Simulation summary

| Formula | Space group | System | lab value | Theory | Remark | Volume [Å³ per atom] |
|---|---|---|---|---|---|---|
| HfZr<sub>2</sub> | P6/mmm | (0001) in-plane biaxial strain of -0.5% | - | PBEsol | - | 21.7 |
| ordered CdS<sub>0.8</sub>Se<sub>0.2</sub> | I-4 | - | - | r2SCAN | - | 26.0 |
| bcc Ti | - | - | volume = 17.68 Å³/atom (298 K, diffraction) | HSE06 | - | 17.2 |
| Zr<sub>2</sub>PtPdSi<sub>2</sub> | P-6m2 | - | - | r2SCAN | doubtful: it relaxed to a cell whose proportions differ from the given one's by over 8% | 17.4 |
| PdPt<sub>3</sub>S<sub>4</sub> | C2/m | - | - | PBEsol | - | 16.6 |
| ZnLa<sub>2</sub>N<sub>2</sub> | I4/mmm | - | - | PBEsol | - | 17.5 |
| NaAgBe2Sb2 | C2/m | - | - | PBEsol | - | 20.1 |
| trigonal ZrGeS₂Se₂ | P3̄m1 | - | - | LDA | - | 21.1 |
| Sc<sub>4</sub>ZrRh | P4/mmm | - | - | PBEsol | - | 21.1 |
| ordered Cu<sub>4</sub>Sn<sub>0.5</sub>Si<sub>0.5</sub> | P4/m | - | - | PBEsol | - | 12.4 |
| ordered In<sub>0.25</sub>Ga<sub>0.75</sub>Te<sub>0.5</sub>S<sub>0.5</sub> | P3m1 | - | - | LDA | - | 25.5 |
| Sc<sub>3</sub>HfZr<sub>2</sub>P<sub>6</sub> | C2/m | - | - | r2SCAN | - | 18.5 |
| Re<sub>2</sub>CoSn<sub>3</sub> | Cmmm | - | - | HSE06 | - | 19.0 |
| AlSc3Ru2 | P4/mmm | - | - | AM05 | - | 17.0 |
| LaAg<sub>5</sub> | F-43m | - | - | r2SCAN | - | 20.5 |
| In<sub>3</sub>SeS | P2/m | - | - | PBEsol | - | 24.9 |